DFT results

* C15 LaOs2 (Fd-3m): r2SCAN+rVV10 V/N 19.0 A^3/atom; vs expt.: volume 19.29 Å³/atom (diffraction)
* Mo3Hg2IBr7 (No. 2): r2SCAN+rVV10 V/N 29.6 A^3/atom
* Al4Ru5ReTi2 (No. 164): DFT-r2SCAN V/N 13.8 A^3/atom
* N8O16P8BrF47 (No. 8), non-spin-polarized: HSE06+D3 V/N 13.1 A^3/atom
* Nb12Ba4O19 (No. 139): DFT-r2SCAN V/N 13.6 A^3/atom
* RbBa2Hf2TaO9 (Cmcm): DFT-r2SCAN V/N 14.8 A^3/atom
* AlCo2Si (No. 225): DFT-r2SCAN V/N 10.8 A^3/atom
* Nb5Te (No. 65): DFT-r2SCAN V/N 18.5 A^3/atom
* VNb5O15 (No. 2): DFT-r2SCAN V/N 11.8 A^3/atom
* In14EuSiTe8Se16 (No. 1): r2SCAN+rVV10 V/N 33.4 A^3/atom
* pyrochlore dysprosium digermanate: DFT-r2SCAN V/N 11.1 A^3/atom
* Li4WO5 (C2/c): DFT-r2SCAN V/N 10.2 A^3/atom
* Ni3CoSi8 (No. 221): DFT-r2SCAN V/N 12.8 A^3/atom
* Cd2SiO4 (Fd-3m): DFT-HSE06 V/N 11.7 A^3/atom
* Hf5SiN3 (P63mc): DFT-r2SCAN V/N 14.2 A^3/atom
* Mn2GeSi4O12 (P-1): r2SCAN+U+rVV10 V/N 12.0 A^3/atom
* Mn2ScSbO6 (R3): r2SCAN+U V/N 11.6 A^3/atom
* divanadium pentoxide (V2O5) (No. 12): DFT-HSE06 V/N 14.3 A^3/atom; vs expt.: V2O5 (Pmmn): volume 12.91 Å³/atom (diffraction)
* Ca7Ag24LiF48 (No. 8): DFT-HSE06 V/N 16.4 A^3/atom
* ScMnSm2O6 (No. 2): r2SCAN+U V/N 12.2 A^3/atom
* Hf13Mg5N16 (No. 10): DFT-r2SCAN V/N 12.1 A^3/atom
* ordered Hf5Ta0.5Nb0.5Si10As2 (No. 2): DFT-r2SCAN V/N 16.4 A^3/atom
* Pt2Ni (No. 164): DFT-r2SCAN V/N 14.2 A^3/atom
* Cu29Se16 (No. 2): DFT-r2SCAN V/N 18.1 A^3/atom